crystal & space group & case & theory & result & measured \\
\hline
CaIrGa$_2$Al$_2$ & #51 & Mössbauer hyperfine parameters of 193Ir & DFT (r2SCAN) & isomer shift against Ir metal (Ir) 0.59 mm/s & - \\
ScW$_2$Mo$_8$ & #12 & - & DFT (r2SCAN) & shear modulus 112 GPa; Young's modulus 291 GPa; Poisson ratio 0.30; density 11.1 g/cm³; hydrostatic bulk modulus 241 GPa; universal anisotropy index 0.22 & - \\
UAu$_2$Sn & #139 & - & DFT (r2SCAN) & plasma frequency 3.61 eV; rms Fermi velocity 5.29 ×10⁵ m/s; resistivity times mean free path 21.5 ×10⁻¹⁶ Ω m²; lowest plasma frequency 3.02 eV; highest plasma frequency 3.87 eV; resistivity times mean free path along best axis 19.0 ×10⁻¹⁶ Ω m² & - \\
Zr$_2$CrPt$_9$ & #123 & - & DFT (r2SCAN) & plasma frequency 3.40 eV; rms Fermi velocity 3.22 ×10⁵ m/s; resistivity times mean free path 16.2 ×10⁻¹⁶ Ω m²; lowest plasma frequency 2.98 eV; highest plasma frequency 3.59 eV; resistivity times mean free path along best axis 14.2 ×10⁻¹⁶ Ω m² & - \\
Y$_2$RuRhAl & #44 & - & DFT (r2SCAN) & plasma frequency 3.89 eV; rms Fermi velocity 4.85 ×10⁵ m/s; resistivity times mean free path 16.6 ×10⁻¹⁶ Ω m²; lowest plasma frequency 3.13 eV; highest plasma frequency 5.01 eV; resistivity times mean free path along best axis 10.5 ×10⁻¹⁶ Ω m² & - \\
NiCr5S8 & P-1 & - & DFT (r2SCAN) & elastic constant (C11) 133 GPa; elastic constant (C12) 47.8 GPa; elastic constant (C13) 47.4 GPa; elastic constant (C22) 164 GPa; elastic constant (C23) 53.6 GPa; elastic constant (C33) 167 GPa & - \\
Sr$_2$ZnSn$_2$ & #12 & - & DFT (r2SCAN) & calculated band gap with spin-orbit coupling 0.00 eV & - \\
Y$_5$Ni$_2$Au & #140 & - & DFT (r2SCAN) & field gradient Vzz (Ni) -4.02 ×10²¹ V/m²; field gradient's asymmetry (Ni) 0.34; quadrupole coupling size (Ni) 15.7 MHz; highest NQR line (Ni) 8.01 MHz & - \\
Mg$_2$Rh$_3$P & #166 & - & DFT (r2SCAN) & field gradient Vzz (Mg) -1.05 ×10²¹ V/m²; field gradient's asymmetry (Mg) 0.00; quadrupole coupling size (Mg) 5.05 MHz; highest NQR line (Mg) 1.52 MHz; field gradient Vzz (Rh) -8.14 ×10²¹ V/m²; field gradient's asymmetry (Rh) 0.39 & - \\
Ti$_3$Pd$_4$P$_4$ & #6 & - & DFT (r2SCAN) & mean Bader charge (Ti) 1.53 e; mean Bader charge (Pd) -0.34 e; mean Bader charge (P) -0.80 e & - \\
Bi4CuTe7 & P-3m1 & - & r2SCAN+rVV10 & electrons per atom (filled shells, Bi 6s) 1.9; band centre from the Fermi level (filled shells, Bi 6s) -10.92 eV; electrons per atom (filled shells, Bi 6p) 2.6; electrons per atom (filled shells, Cu 3d) 9.8; band centre from the Fermi level (filled shells, Cu 3d) -2.22 eV; electrons per atom (filled shells, Te 5s) 1.9 & - \\
Sc$_8$FeSn$_2$ & #71 & - & DFT (r2SCAN) & states at the Fermi level 0.75 per eV per atom & - \\
YMg$_2$Zn$_2$ & #139 & - & DFT (r2SCAN) & plasma frequency 6.20 eV; rms Fermi velocity 7.53 ×10⁵ m/s; resistivity times mean free path 9.95 ×10⁻¹⁶ Ω m²; lowest plasma frequency 5.54 eV; highest plasma frequency 6.51 eV; resistivity times mean free path along best axis 9.11 ×10⁻¹⁶ Ω m² & - \\
Ti$_4$Ru$_3$Ga & #123 & - & DFT (r2SCAN) & nearest neighbours (Ti–Ru) 2.63 Å; nearest neighbours (Ti–Ga) 2.72 Å & - \\
Ni$_3$Bi$_2$Te$_2$ & #12 & - & r2SCAN+rVV10 & field gradient Vzz (Te) -10.2 ×10²¹ V/m²; field gradient's asymmetry (Te) 0.37 & - \\
PtTe2 & Cmcm & - & r2SCAN+rVV10 & volume 24.8 Å³ per atom & PtTe2 (P-3m1): volume = 24.43 Å³/atom (diffraction) \\